Simulation summary

MnFe₆Co (Amm2), neutral antisite Co on the Fe sublattice (CoFe) (site 4 of 4), 32-atom simulation cell by DFT (PBEsol) → average DOS within approximately ±0.4 eV of the Fermi level 1.045 states/eV per atom, electron spin polarization in an energy window around EF 27.41 %, total spin moment per cell 64.91 Bohr magnetons, maximum spin magnetic moment on a single atom 2.332 Bohr magnetons
ordered Hf₀.₅Zr₀.₂₅Ti₀.₂₅Si₂ (Pm), neutral antisite Ti on the Hf sublattice (TiHf) (site 2 of 2), 24-atom host supercell, chemical potentials taken from the elemental phases by PET-OMat-S (machine-learned potential) → defect formation energy 0.1 eV
InGa₃Al₂N₆ (P4̄m2), Pb replacing In (PbIn), 1 out of 4 by DFT (r2SCAN) (remark: doubtful) → total spin moment per cell 0.111 Bohr magnetons, maximum spin magnetic moment on a single atom 0.016 Bohr magnetons
Ba4BiP (Cmcm) by DFT (PBE) → ΔHf -0.7 eV/atom
nickel(II) sulfide (R3̄m), Bi replacing Ni (BiNi), 1 out of 14 by DFT (PBE) → total spin moment per cell 0.003 Bohr magnetons, maximum spin magnetic moment on a single atom 0.000 Bohr magnetons
CsYO₂ (P6₃/mmc), neutral O vacancy (VO), 32-atom host supercell, chemical potentials taken from the elemental phases by DFT (PBE) (remark: doubtful: it includes the strain energy of another functional's geometry) → defect formation energy 6.6 eV
FeCoNi₂B₂(110) (Fmm2), thickness t = 3.6 Å by DFT (PBE) → average DOS within approximately ±0.2 eV of the Fermi level 0.814 states/eV per atom, electron spin polarization in an energy window around EF -50.15 %, maximum spin magnetic moment on a single atom 2.558 Bohr magnetons
In₂GaP₂As (Imm2) by DFT (PBEsol) → cell parameter a 4.103 Å, lattice parameter b 12.27 Å, unit-cell parameter c 5.816 Å, crystallographic density Dx 4.948 g/cm^3, mean nearest-neighbour (NN) spacing 2.437 Å, shortest nearest-neighbor distance 2.357 Å
sphalerite-type cadmium telluride(110), thickness t = 14.0 Å by r2SCAN+D4 → computed electronic band gap 1.7 eV; vs measured: bulk CdTe (β, F-43m): band gap = 1.44 eV (300 K)
Cu₂PBr (R3m) by PET-MAD-S 1.6 (machine-learned potential) → modulus of rigidity (Hill average) 14.70 GPa, VRH Young's modulus 40.76 GPa, stiffness matrix element C11 67.72 GPa, stiffness matrix element C12 41.99 GPa, stiffness matrix element C13 58.91 GPa, stiffness matrix element C33 124.5 GPa
ZrSSe (P-3m1), sheet, 4 layers by PBE0@PBE → ionization energy 6.6 eV
Co₅Ni(001) (P2/m), thickness t = 12.0 Å by DFT (PBEsol) → γ_surf 2.6 J m⁻²
NbNi₃(100) (Pmmn), thickness t = 8.4 Å by optB86b-vdW (remark: doubtful: it includes the strain energy of another functional's geometry) → γ_surf 2.5 J m⁻²
MnBi₂Se₂Te₂ (R3m), 2D form, layer number N = 1 by rev-vdW-DF2 → mean nearest-neighbour (NN) spacing 2.881 Å, out-of-plane distance between the outermost atoms 10.51 Å, cell parameter a 4.177 Å
B2 AlPt (Pm-3m), (110) surface, 10.8 Å film by DFT (PBEsol) → average DOS within approximately ±0.2 eV of the Fermi level 0.363 states/eV per atom
cesium chloride, slab model of the (001) surface, slab thickness of about 11 Å by DFT (PBE) → cell parameter a 4.993 Å, mean nearest-neighbour (NN) spacing 3.508 Å, out-of-plane distance between the outermost atoms 7.020 Å
Pb₄SnS₄Se (I4mm) by PET-MAD-S 1.6 (machine-learned potential) (remark: without LO-TO splitting) → highest-frequency Γ mode without LO–TO splitting 235 1/cm
cobalt ditelluride (Pnnm), Zn replacing Co (ZnCo), 1 out of 8 by DFT (r2SCAN) → average DOS within approximately ±0.4 eV of the Fermi level 0.692 states/eV per atom
Sn₃S₂Te₂Se₂, 2D form by DFT (PBEsol) → mean nearest-neighbour (NN) spacing 2.677 Å, out-of-plane distance between the outermost atoms 3.635 Å, cell parameter a 6.646 Å, lattice parameter b 11.51 Å, average distance between Se and its 3 nearest neighbours 2.706 Å, average distance between Te and its 3 nearest neighbours 2.903 Å
sodium telluride (Fm3̄m) by MACE-MPA-0 (machine-learned potential) → volume per atom 32 Å3/atom; vs measured: volume = 32.60 Å³/atom (diffraction)
InGaO₃, slab model of the (100) surface, about 13 Å thick, orientation given in the ordered crystal's axes, with aluminum in place of the outermost indium by HSE06@PBE → ionization energy 7.9 eV
SrSnP (P4/nmm), (100) surface, 10.8 Å film by DFT (PBEsol) (remark: doubtful: the average over energy may be far from the value at the Fermi level itself, and can even change the other way) → average DOS within approximately ±0.2 eV of the Fermi level 0.327 states/eV per atom
NiClBr (R3m), sheet, 1 layer by DFT (r2SCAN) → maximum spin magnetic moment on a single atom 1.535 Bohr magnetons
CdPbSeTe(112̄0) (P3m1), thickness t = 9.2 Å by LAK (remark: doubtful: it includes the strain energy of another functional's geometry) → γ_surf 0.2 J m⁻²